Computed values

| formula | space group | system | functional | cell volume per atom [Å3/atom] | measured |
|---|---|---|---|---|---|
| WMo3S3Se5 | P3m1 | +2.4% biaxial strain in the (0001) plane | GFN1-xTB (tight binding) | 19.7 | - |
| Pb4SeSnTe4 | Imm2 | - | GFN1-xTB (tight binding) | 28.2 | - |
| BrHg | I4/mmm | - | r2SCAN+D3(BJ) | 30.4 | volume = 30.00 Å³/atom (diffraction) |
| w-BN | P63mc | +1% (11-20) biaxial strain | GGA-PBEsol | 6.0 | unstrained BN (F-43m): volume = 5.91 Å³/atom (diffraction) |
| AsGa4N3 | Cm | - | PET-OMat-S (machine-learned potential) | 14.4 | - |
| Pb2W | P6222 | - | EAM (force field) | 25.9 | - |
| Ca2FNiO3 | P4/nmm | - | PBE+U | 12.4 | - |
| LaMg2Mn | P4/mmm | - | MACE-MPA-0 (machine-learned potential) | 23.5 | - |
| T-phase AgNbO3 | - | -1% (001) biaxial strain | MACE-MPA-0 (machine-learned potential) | 12.5 | unstrained AgNbO3 (Pbcm): volume = 12.15 Å³/atom (292 K, diffraction) |
| CuAu-ordered AsGa2Sb | P-4m2 | - | CHGNet 0.3.0+D3(BJ) (machine-learned potential) | 25.2 | - |
| Na2TaNbO6 | R3 | - | GGA-PBE | 12.3 | - |
| Cd5S3Se2 | R3m | +3% biaxial strain in the (0001) plane | Stillinger-Weber (force field) | 27.1 | - |